PET-MAD-S 1.6 (machine-learned potential) predicts that rhombohedral WO3 in R-3c, rhombohedral (in the TeO3 lattice) has a bulk modulus of 86 GPa. As measured, unstrained WO3 (P21/c) has a bulk modulus of 27 GPa.
hybrid DFT (HSE06) gives orthorhombic ZrCoSi in Pnma, orthorhombic (biaxially strained by +3% in the (100) plane) a density of states within about 0.4 eV of the Fermi level of 0.483 states/eV per atom, an energy relative to the unstrained cell of 29.06 meV/atom and a mean in-plane stress, positive in tension of 10.23 GPa.
rev-vdW-DF2 predicts that orthorhombic SnC6Si in Amm2, orthorhombic (+2% [010] uniaxial strain) has a refractive index at 193 nm of 1.217 and an extinction coefficient at 193 nm of 1.079.
rVV10 predicts that rhombohedral Kr in R-3m, rhombohedral (at 8 gigapascals) has an enthalpy relative to the fcc structure of -0.13 meV/atom.
DD-PBE0 gives C18H10F6 in P-1 (at 4 GPa) a computed band gap of 2.08 eV.
DFT (r2SCAN) gives LiNi5 in P-62m a magnetic moment of 0.54 μB per atom.
HISS predicts that tetragonal NpAsS in P4/nmm, tetragonal has a largest spin moment on one atom of 3.555 μB.
DFT (r2SCAN) gives hexagonal Au5Ag in P-62m, hexagonal a volume of 17.8 Å³ per atom.
PET-OMat-S (machine-learned potential) gives rhombohedral Cd5Mg2Te7 in R3m, rhombohedral a volume of 35.8 Å³ per atom.
WC predicts that tetragonal V4GaPb in P4/mmm, tetragonal has a density of states within about 0.2 eV of the Fermi level of 0.679 states/eV per atom.
DFT (LDA) gives cubic Sr6In2O in Fm-3m, cubic (-1% [111] uniaxial strain) a density of states within about 0.2 eV of the Fermi level of 1.236 states/eV per atom.
DFT (r2SCAN) gives scheelite SrWO4 (sheared by +1.5% between the [001] and [100] axes) a computed smallest direct gap of 4.844 eV.
mBEEF predicts that hexagonal V4NiGaC2 in P-6m2, hexagonal has a formation energy of -0.45 eV per atom.
DFT-PBEsol gives trigonal Eu2Ni3 in P-3m1, trigonal a formation energy of -0.16 eV per atom.
SG4 predicts that hexagonal ZrIrSi in P-62m, hexagonal has a volume of 15.7 Å³ per atom.
DFT-PBEsol predicts that BaCo6As2 in P4/mmm (+0.8% biaxial strain in the (001) plane) has a lattice constant a of 3.719 Å, a lattice constant c of 9.698 Å, a density of 7.935 g/cm³, a mean distance to the nearest neighbour of 2.440 Å, a shortest distance from As to its first shell of neighbours of 2.312 Å and a longest distance from As to its first shell of neighbours of 2.312 Å.
HSEsol gives hexagonal Ru3GaGe2 in P6_3/mmc, hexagonal (remark: doubtful: it includes the strain energy of another functional's geometry) an energy relative to the P6/mmm order with 60% unlike pairs of 106.6 meV/atom.
MS0 gives Ir2AgZn5 in I4/mmm (-1% uniaxial strain along [100]) a density of states within about 0.2 eV of the Fermi level of 0.357 states/eV per atom.
DFT (r2SCAN) predicts that tetragonal PdCu2Al3 in P4/mmm, tetragonal (biaxially strained by -1.6% in the (001) plane) has a strain normal to the (001) plane of 3.093 %.
rev-vdW-DF2 gives trigonal NbW3S3Se5 in P3m1, trigonal (biaxially strained by +1% in the (0001) plane) a computed band gap of 0.00 eV.
DD-RSH-CAM predicts that orthorhombic Ag2AsOF5 in Imm2, orthorhombic (biaxially strained by +2% in the (001) plane) has a computed band gap of 6.53 eV.
DFT-PBEsol predicts that Ba2HgMoO6 in Fm-3m has a Poisson's ratio (Hill average) of 0.380, a longitudinal speed of sound in a polycrystal of 4.792 km/s, a transverse speed of sound in a polycrystal of 2.109 km/s and an elastic Debye temperature of 288.4 K.
TPSS predicts that Hf2ZrMo3N6 in P-62m has a volume of 11.1 Å³ per atom.
MACE-MPA-0 (machine-learned potential) predicts that rhombohedral V3IrNi3Si5 in R3m, rhombohedral has a formation energy of -0.27 eV per atom.
PET-OMat-S (machine-learned potential) predicts that orthorhombic Gd2Ni8AlGe in Immm, orthorhombic has a volume of 14.2 Å³ per atom.
DFT (r2SCAN) predicts that rhombohedral Nb3Mo3PbGe in R3, rhombohedral (+3% [0001] uniaxial strain) has a volume of 17.2 Å³ per atom.
DFT (r2SCAN) gives tetragonal SmSF in P4/nmm, tetragonal (at 12 gigapascals) a computed band gap of 0.00 eV. When SmSF (P4/nmm) at ambient pressure is measured, the band gap is 2.53 eV (optical absorption edge).
BEEF-vdW gives rhombohedral CdZn6S7 in R3m, rhombohedral an electron effective mass of 0.18 electron masses.
SevenNet-0 (machine-learned potential) gives monoclinic LiSc2NbO6 in P2_1/c, monoclinic (remark: without LO-TO splitting) a highest zone-center phonon of 731 cm⁻¹.
SevenNet-l3i5 (machine-learned potential) gives cubic Nb2CrMn in Fm-3m, cubic a formation energy of 0.01 eV per atom.
LAK predicts that tetragonal NiAg7 in I4/mmm, tetragonal (remark: doubtful: it includes the strain energy of another functional's geometry) has a formation energy of 0.18 eV per atom.
r2SCAN+D3(BJ) predicts that monoclinic C4H4N8O2 in P2_1/c, monoclinic has a volume of 9.8 Å³ per atom. Experimentally, it has a volume of 10.03 Å³/atom (153 K, diffraction).